Calculated properties

triclinic LiLa2TaS4O2 in P1, no. 1 by DFT (PBEsol) → isotropic aggregate VS 2.205 km/s, Debye characteristic temperature from elastic data 273.5 K
trigonal Si6GeC5 in P31m, no. 157, +1.5% shear strain between [1-100] and [0001] by DFT (PBEsol) → frequency of the lowest Γ-point optical mode (negative values denote imaginary frequencies) 176.3 1/cm
rhombohedral Li2MgZnN2 in R3m, no. 160, +3% shear strain between [11-20] and [1-100] by DFT (r2SCAN) → frequency of the lowest Γ-point optical mode (negative values denote imaginary frequencies) 199.3 1/cm, average ε∞ 5.320, mean long-wavelength refractive index 2.307
tetragonal VPd2Ni in P4/mmm, no. 123, on the lattice of VPd2Au by DFT (r2SCAN) → magnetic moment 0.78 μ_B/atom
tetragonal Cs2PbI2At2 in I4/mmm, no. 139, at 1.5 GPa by AK13 → theoretical band gap Eg 2.27 eV
hexagonal Nb4InGeN2 in P-6m2, no. 187 by PET-OMat-S (machine-learned potential) → frequency of the lowest Γ-point optical mode (negative values denote imaginary frequencies) 77.84 1/cm
rhombohedral LaZnAsO in R-3m, no. 166 by DFT (PBEsol) → theoretical min. direct gap 0.941 eV; vs experimental value: LaZnAsO (tetragonal ZrCuSiAs-type, P4/nmm): band gap = 1.5 eV (quoted from earlier work)
monoclinic CdSn2I6 in C2/m, no. 12, +1% uniaxial strain along [100], other dimensions held by rVV10 (remark: without LO-TO splitting) → highest Γ-point phonon frequency 131 1/cm
cubic Mg2Pt6B in Fm-3m, no. 225 by DFT (r2SCAN) → ρ(300 K) 19.8 μΩ-cm
L12 Ni3Ge, +1.6% uniaxial strain along [111] by r2SCAN+rVV10 → average DOS within approximately ±0.2 eV of the Fermi level 0.582 states/eV per atom, Fermi velocity averaged over the Fermi surface 1.524 10⁵ m/s, energy relative to the unstrained structure 2.659 meV/atom, σ (uniaxial, tension positive) 4.825 GPa
Ti2PtSi2 in P4/mbm by PET-OMat-S (machine-learned potential) → bulk modulus K 162 GPa
orthorhombic CdPb3Te4 in Pmm2, no. 25 by DFT (r2SCAN) → volumetric mass density 7.624 g/cm3, mean NN distance 3.067 Å, lattice parameter a 4.599 Å, cell length b 12.73 Å, unit-cell parameter c 4.630 Å, average Pb-site bond length (4 nearest neighbors) 3.210 Å
hexagonal LaPt in P63/mmc, no. 194 by WC → theoretical band gap Eg 0.00 eV; vs experimental value: LaPt (Cmcm): band gap = 0 eV (a metal, no gap)
ilmenite-type calcium tin oxide, +2% biaxial strain in the (0001) plane by DFT (LDA) → average ε∞ 3.947, mean long-wavelength refractive index 1.987, birefringence n∥ − n⊥ relative to the optic axis -0.115
orthorhombic CaScZn4 in Pmmm, no. 47 by hybrid DFT (HSE06) → bulk modulus K 57 GPa
tetragonal HfRu2P2 in I4/mmm, no. 139 by DFT (PBEsol) → resistivity–mean free path product in the basal plane 15.10 10⁻¹⁶ Ω m², (ρλ)_c 9.656 10⁻¹⁶ Ω m², VRH Poisson's ratio 0.324, longitudinal acoustic velocity (polycrystalline average) 5.942 km/s, isotropic aggregate VS 3.033 km/s, Debye characteristic temperature from elastic data 416.9 K
tetragonal ordered Rb2S0.5Se0.5 in P4/mmm, no. 123 by mBEEF → V/N 42.0 A^3/atom
orthorhombic Zr3InB4 in Pmmm, no. 47 by DFT (PBEsol) → Debye characteristic temperature from elastic data 562.2 K
orthorhombic MgHg2Te3 in Imm2, no. 44 by DD-RSH-CAM → theoretical band gap Eg 1.13 eV
trigonal Ge2In2Te5 in P-3m1, no. 164 by r2SCAN+rVV10 → V/N 29.3 A^3/atom
delafossite CuAlO2 in R-3m by SevenNet-0 (machine-learned potential) → formation enthalpy -2.11 eV/atom
stannite Cu2HgSiTe4, +3% biaxial strain in the (110) plane, other dimensions held by DFT (PBEsol) (remark: without LO-TO splitting) → highest Γ-point phonon frequency 321 1/cm
orthorhombic ScZr4Zn in Cmmm, no. 65, on the lattice of ScZr4Mg by HSE12s → average DOS within approximately ±0.2 eV of the Fermi level 0.705 states/eV per atom
monoclinic GaAl3PN2As in Pm, no. 6 by DFT (PBEsol) → largest normal-mode wavenumber at the simulation cell's Brillouin-zone center 682.2 1/cm, ΔH_mix relative to GaAl3N3As (Pm) and GaAl3P3As (Pm) 5.543 meV/atom
tetragonal Sc3ZrSb2 in P-4m2, no. 115 by DFT (r2SCAN) → average DOS within approximately ±0.2 eV of the Fermi level 0.747 states/eV per atom, Drude plasma energy ħω_p averaged over directions 2.726 eV, intraband plasma frequency ωp (E ∥ ab) 3.126 eV, free-carrier plasma energy in the c direction 1.659 eV, bulk resistivity × MFP, directional mean 21.45 10⁻¹⁶ Ω m², resistivity–mean free path product in the basal plane 16.43 10⁻¹⁶ Ω m²
rhombohedral MgLu2HfO6 in R3, no. 146 by DFT (PBEsol) → elastic constant C33 195.7 GPa, elastic constant C44 72.78 GPa, VRH Poisson's ratio 0.289, longitudinal acoustic velocity (polycrystalline average) 5.302 km/s, isotropic aggregate VS 2.890 km/s, Debye characteristic temperature from elastic data 415.5 K
tetragonal YLu5Ru4In2 in I4/mmm, no. 139 by DFT (PBEsol) → theoretical band gap Eg 0.00 eV
EuCu2Sn2 in C2/m, on the lattice of CaCu2Sn2 by MGGAC (remark: doubtful) → average DOS within approximately ±0.2 eV of the Fermi level 0.901 states/eV per atom
orthorhombic AuSb in Cmcm, no. 63 by DFT (r2SCAN) → average DOS within approximately ±0.2 eV of the Fermi level 0.357 states/eV per atom, Fermi velocity averaged over the Fermi surface 8.601 10⁵ m/s, Drude plasma energy ħω_p averaged over directions 5.918 eV, bulk resistivity × MFP, directional mean 14.80 10⁻¹⁶ Ω m²
cubic Ag3Ga in Pm-3m, no. 221 by DFT (LDA) → V/N 15.8 A^3/atom
tetragonal TaMoN in P4/nmm, no. 129 by rev-vdW-DF2 → frequency of the lowest Γ-point optical mode (negative values denote imaginary frequencies) 112.9 1/cm
Ag5AuCu2 in I4/mmm by rev-vdW-DF2 → theoretical band gap Eg 0.00 eV